At the DFT (r2SCAN) level, LuAsSb [P4/nmm] shows a lowest ω_opt(Γ) (< 0 if imaginary) of -28.04 cm⁻¹.

At the DFT (PBEsol) level, monoclinic Co₃Fe₅NiPd [Cm] (ε_[010] = +0.75%, uniaxial) shows a cell length a of 11.72 Å, a b of 4.071 Å, a unit-cell edge length c of 4.959 Å, a theoretical density of 8.973 g/cc, a mean nearest-neighbour (NN) spacing of 2.389 Å and a shortest Pd nearest-neighbour distance of 2.472 Å.

At the DFT (PBEsol) level, tetragonal strontium titanate [I4/m] ((001) biaxial strain, ε = +1%) shows a cell length a of 12.33 Å, a unit-cell edge length c of 3.701 Å, a theoretical density of 4.330 g/cc, a mean nearest-neighbour (NN) spacing of 1.935 Å, a shortest Ti nearest-neighbour distance of 1.794 Å and a distance from titanium to the furthest atom in its first coordination sphere of 1.928 Å. In experiments on unstrained SrTiO3 (Pm-3m), the density is 5.13 g/cm³ (specific gravity).

According to DFT (r2SCAN), tetragonal Ni₃Ta₂ [P4/nmm] (+1% biaxial strain in (001), no Poisson relaxation) has a theoretical energy gap of 0.00 eV.

According to MVS, monoclinic As₃NRu₂ [Pm] has a theoretical energy gap of 0.00 eV.

At the MACE-MPA-0 (machine-learned potential) level, tetragonal Al₄Gd₂NiSi₂ [I4/mmm] shows a B0 of 95 GPa.

At the DFT (PBEsol) level, VFeNi2 [P4/mmm] (remark: doubtful) shows a cell length a of 3.453 Å, a unit-cell edge length c of 3.651 Å, a theoretical density of 8.553 g/cc, a mean nearest-neighbour (NN) spacing of 2.441 Å, a shortest V nearest-neighbour distance of 2.441 Å and a distance from vanadium to the furthest atom in its first coordination sphere of 2.512 Å.

At the MACE-MPA-0 (machine-learned potential) level, tetragonal Al₃CrNi₂ [P4/mmm] (remark: not the ground state) shows a cell volume per atom of 12.6 A^3/atom.

According to DFT (PBEsol), tetragonal ordered RbK₀.₂₅Na₀.₂₅Li₀.₅Te [I4̄2m] has a lowest ω_opt(Γ) (< 0 if imaginary) of 30.65 cm⁻¹.

According to DFT (PBEsol), hexagonal rubidium hexafluorouranate(IV) [P6̄2m] has a magnetic moment of 0.22 μ_B/atom.

According to DFT (r2SCAN), tetragonal ordered Ga₀.₅Al₀.₅Se [I4/mcm] ((001) biaxial strain, ε = +1%) has a cell volume per atom of 24.2 A^3/atom.

According to r2SCAN+D3(BJ), trigonal Hf₂S₄Se₂Sn [P3m1] (2 GPa) has a reciprocal of the direction-averaged inverse hole effective mass of 0.337 m_0.

According to r2SCAN+D3(BJ), trigonal NbRe₂S₄Se₂ [P3m1] has a density of states within about 0.2 eV of the Fermi energy of 0.688 states/eV per atom.

According to DFT (r2SCAN), trigonal thallium nitrite [P3₁21] (+2.4% biaxial strain in (0001), no Poisson relaxation) has a strain energy per atom of 2.007 meV per atom and a half-trace of the in-plane stress tensor (compression negative) of 1.234 GPa.

At the r2SCAN+D3(BJ) level, triclinic C₁₄H₈Hg₂I₄S₆ [P1̄] ((001) biaxial strain, ε = +2.25%) shows a cell volume per atom of 18.5 A^3/atom. Experimentally, unstrained C14H8Hg2I4S6 (P-1) has a volume of 17.91 Å³/atom (100 K, diffraction).

According to DFT (r2SCAN), tetragonal Al₃NiPt₂ [P4̄m2] has a density of states within about 0.2 eV of the Fermi energy of 0.474 states/eV per atom.

According to hybrid DFT (HSE06), monoclinic FePd₆Pt₂ [C2/m] has a magnetic moment of 0.73 μ_B/atom.

According to DFT (r2SCAN), orthorhombic C₂N₅Nb₇ [Immm] has a density of states within about 0.4 eV of the Fermi energy of 0.415 states/eV per atom.

At the MACE-MPA-0 (machine-learned potential) level, CaIn2S4 [I422] shows a formation enthalpy of -0.92 eV per atom.

According to hybrid DFT (HSE06), monoclinic Al₂GaP₃ [Cc] has a cell length a of 6.696 Å, a b of 11.60 Å, a unit-cell edge length c of 6.697 Å, a theoretical density of 2.933 g/cc, a mean nearest-neighbour (NN) spacing of 2.367 Å and a conventional unit-cell parameter β of 109.5 °.

According to DFT (r2SCAN), a 2D form of GST124 (uniaxially strained by +1% along a shortest lattice vector) (remark: doubtful) has an ionization potential of 5.16 eV.

According to MACE-MPA-0 (machine-learned potential), rhombohedral LiPrS₂ [R3̄m] has a lowest ω_opt(Γ) (< 0 if imaginary) of 80.47 cm⁻¹.

At the hybrid DFT (HSE06) level, AgCu2In5 [Cm] (-0.8% biaxial strain in the (001) plane) (remark: doubtful: the k-mesh, or the interpolation on it, may be too coarse) shows a density of states within about 0.2 eV of the Fermi energy of 0.287 states/eV per atom.

At the r2SCANh level, tetragonal In₃Ru [P4₂/mnm] shows a theoretical energy gap of 0.74 eV.

According to DFT (r2SCAN), tetragonal Cu₃Ti₂ [I4/mmm] ([001], [100] shear strain component = +0.75%) (remark: doubtful) has a strain energy per atom of 0.184 meV per atom and a tangential stress of 0.575 GPa.

According to r2SCAN+rVV10, Ta2Ag9Ni [I4/mmm] (I4/mmm order with 67% unlike pairs) has a density of states within about 0.4 eV of the Fermi energy of 0.834 states/eV per atom, a spin polarization P close to the Fermi level of 27.25 % and a maximum spin magnetic moment on a single atom of 1.568 μB.

At the PET-OMat-S (machine-learned potential) level, orthorhombic Cu₅W [Amm2] shows a cell volume per atom of 12.7 A^3/atom.

At the DFT (r2SCAN) level, monoclinic BeTe₂Zn [Cm] shows a theoretical energy gap of 2.13 eV.

At the rVV10 level, WPtSe2Te2 [P-3m1] (remark: doubtful: differences from other cells or methods may come from unequal k-meshes, smearings or other settings) shows a B0 of 43 GPa.

According to DFT (LDA), monoclinic LiO₃Ru [P2₁/m] has a formation enthalpy of -1.60 eV per atom.

According to DFT (r2SCAN), tetragonal ordered Cs₀.₅K₀.₅HCl₂ [I422] (lattice parameters set to CsKH₂Br₄ values) (remark: doubtful) has a reciprocal of the direction-averaged inverse hole effective mass of 2.129 m_0.

According to HISS+SOC, Li2HfF6 [P-31m] (at 9 GPa) has a cell volume per atom of 9.9 A^3/atom. Measurements on Li2HfF6 (P-31m) at ambient pressure find a volume of 11.06 Å³/atom (293 K, diffraction).